Calculated properties

tetragonal CoFe2Ni [No. 123]
functional: PET-OMat-S (machine-learned potential)
mean atomic volume: 11.4 Å^3/atom

orthorhombic TaZr [No. 65]
functional: PBEsol
remark: without LO-TO splitting
ω_max(Γ): 125 1/cm

Sr2CaO3 [P-3m1], +2.4% biaxial strain in the (0001) plane
functional: rigid-ion Morse (force field)
strain-induced change in total energy: 7.223 meV/atom
average in-plane stress (σ_xx + σ_yy)/2 (tensile > 0): 2.952 GPa

HfSnS2Se2, sheet, -0.8% biaxial strain in its plane
functional: PBE
calculated band gap E_g: 0.00 eV

trigonal MoSSeTe2W [No. 156], -1.6% uniaxial strain along [11-20]
functional: rev-vdW-DF2
orientationally averaged effective hole mass (harmonic average): 1.167 m_e
strain-induced change in total energy: 3.027 meV/atom
uniaxial stress σ (positive in tension): -2.727 GPa

hexagonal B2Be2TaV [No. 187]
functional: PBEsol
formation energy from the elements: -0.60 eV atom⁻¹

orthorhombic Mo2W [No. 69], +3% uniaxial strain along [001]
functional: EAM (force field)
mean atomic volume: 16.0 Å^3/atom

cubic GaIn3P4 [No. 215]
functional: PBE0
calculated direct band gap: 2.447 eV
experiment: In0.75Ga0.25P (P63mc): band gap 1.6 eV (nanostructure, 10 K, photoluminescence assigned to band-to-band emission)

Ag [Im-3m]
functional: PBEsol
average Fermi velocity: 13.74 10⁵ m/s
second-order elastic constant C11: 108.0 GPa
second-order elastic constant C12: 118.9 GPa
second-order elastic constant C44: 67.58 GPa

monoclinic AuIrMn3Mo3 [No. 6]
functional: PET-OMat-S (machine-learned potential)
formation energy from the elements: 0.02 eV atom⁻¹

trigonal As2MnNi [No. 164], -1.2% biaxial strain in the (0001) plane
functional: MACE-MPA-0 (machine-learned potential)
remark: not the ground state; doubtful: it relaxed to a cell whose proportions differ from the given one's by over 8%
strain-induced change in total energy: 2.912 meV/atom
average in-plane stress (σ_xx + σ_yy)/2 (tensile > 0): -2.397 GPa

tetragonal HfN2Ti [No. 123], +2.4% shear strain between [100] and [001]
functional: LDA
electronic DOS in a window of about ±0.2 eV centered on the Fermi energy: 0.381 states/eV per atom
average Fermi velocity: 7.774 10⁵ m/s
strain-induced change in total energy: 2.482 meV/atom
τ_shear: 3.420 GPa

SnSe [Cmcm], -0.5% uniaxial strain along [100]
functional: optB88-vdW
electron band mass: 0.23 m_e

CoMnBO4 [P21/c]
functional: r2SCAN
highest spin magnetic moment among all atomic sites: 3.820 μB

monoclinic AgH2KO2 [No. 6]
functional: PBEsol
formation energy from the elements: -0.90 eV atom⁻¹

orthorhombic Cl4CoLi2 [No. 65], +0.5% uniaxial strain along [010]
functional: PBEsol
mean atomic volume: 18.4 Å^3/atom

BaAl2ZrO6 [Imm2]
functional: PBEsol
electron band mass: 1.44 m_e

orthorhombic CuNi2Sn [No. 40], +0.5% biaxial strain in the (001) plane
functional: PBE
mean atomic volume: 13.7 Å^3/atom
experiment: unstrained CuNi2Sn (Fm-3m): volume 13.05 Å³/atom (diffraction)

Li2TiO3 [C2/m], C2/m order with 39% unlike pairs
functional: rigid-ion Morse (force field)
remark: doubtful: it relaxed to a cell whose proportions differ from the given one's by over 8%
maximum zone-centre vibrational frequency of the computational cell: 823.8 1/cm
energy relative to the ordered C2/c structure: 142.9 meV/atom

SnSSe [Cc], -0.8% uniaxial strain along [010]
functional: PBE
calculated band gap E_g: 1.57 eV
experiment: SnSSe (alloy, P-3m1): band gap 1.59 eV (nanostructure, diffuse reflectance)

trigonal Ge7Si5 [No. 156], +3% biaxial strain in the (10-10) plane
functional: PET-OMAD-S (machine-learned potential)
strain-induced change in total energy: 18.27 meV/atom
average in-plane stress (σ_xx + σ_yy)/2 (tensile > 0): 4.348 GPa

MoB [I41/amd], +1% uniaxial strain along [100]
functional: PBEsol
electronic DOS in a window of about ±0.2 eV centered on the Fermi energy: 0.337 states/eV per atom
strain-induced change in total energy: 1.466 meV/atom
uniaxial stress σ (positive in tension): 4.602 GPa

rhombohedral CHgOSn [No. 160], +3.6% shear strain between [1-100] and [0001]
functional: MACE-MPA-0 (machine-learned potential)
lowest q = 0 optical phonon frequency ν_opt (minus sign if imaginary): 36.20 1/cm

hexagonal SZn [No. 186], on the lattice of ZnSe
functional: HSE06@PBE
calculated band gap E_g: 2.44 eV
experiment: unstrained SZn (phase not stated): band gap 3.68 eV (300 K)

monoclinic O3RuTi [No. 9]
functional: revTPSS
electron band mass: 1.36 m_e

trigonal SSeZn2 [No. 156], +1% biaxial strain in the (0001) plane
functional: Stillinger-Weber (force field)
mean atomic volume: 21.7 Å^3/atom

monoclinic C5Hf5O2 [No. 12]
functional: PBE
mean radius of the first coordination shell around the carbon site: 2.176 Å

hexagonal ReS4Se4V3 [No. 187]
functional: PBE+D3(BJ)
mass density: 6.025 g/cc
nearest-neighbor distance averaged over all atoms: 2.409 Å
cell parameter a: 3.233 Å
cell length c: 23.84 Å
mean distance d_avg of the 6 nearest atoms from the V site: 2.432 Å

rock-salt YN [Fm-3m], -4.5% uniaxial strain along [110]
functional: LDA
mean atomic volume: 13.6 Å^3/atom
experiment: unstrained YN (Fm-3m): volume 14.65 Å³/atom (diffraction)

Sr2HfSnO6 [P4/mcc]
functional: PBE
formation energy from the elements: -2.82 eV atom⁻¹

tetragonal O9PbSr3Zr2 [No. 123]
functional: r2SCAN
mass density: 6.052 g/cc
nearest-neighbor distance averaged over all atoms: 2.252 Å
cell parameter a: 4.181 Å
cell length c: 12.50 Å
mean distance d_avg of the 6 nearest atoms from the Pb site: 2.103 Å

trigonal Cd2MgSe3 [No. 156]
functional: PET-OMAD-S (machine-learned potential)
Hill shear modulus: 13.48 GPa
modulus of elasticity (Hill average): 37.06 GPa
second-order elastic constant C11: 72.01 GPa
second-order elastic constant C12: 40.86 GPa
second-order elastic constant C13: 35.87 GPa
second-order elastic constant C33: 74.37 GPa